Computed values

* SnMoTi6 (space group Pm-3, cubic): PET-MAD-S 1.6 (machine-learned potential) shear modulus (Hill average) 40.06 GPa, Young's modulus (Hill average) 107.8 GPa, elastic constant C11 166.2 GPa, elastic constant C12 91.03 GPa, elastic constant C44 41.79 GPa, Poisson's ratio (Hill average) 0.345
* PbGaAlO4 (space group P4/nbm): PBEsol hole mass (harmonic mean over directions) 0.858 m_e, shear modulus (Hill average) 28.69 GPa, Young's modulus (Hill average) 76.29 GPa, elastic constant C11 123.1 GPa, elastic constant C12 36.42 GPa
* L12 Rh3V, +1.5% axial strain in the [111] direction: HSE12 volume 13.2 Å³/atom; vs expt.: unstrained Rh3V (Pm-3m): volume 13.66 Å³/atom (diffraction)
* TaW2Nb (space group Pm): MS-B86bl theoretical band gap 0.00 eV
* Cu2MgSiTe3Se (space group Cm, monoclinic): r²SCAN+SOC volume 26.2 Å³/atom
* Sn2ZrS4Se2 (space group Cm, monoclinic): HSE06+D3(BJ) mean electron effective mass 0.48 m_e
* TaVMn (space group Imma): r2SCAN density of states within about 0.2 eV of the Fermi level 0.820 states/eV per atom
* GaIn2YN4 (space group Pm, monoclinic): GW (G0W0 from PBEsol) theoretical smallest direct gap 1.516 eV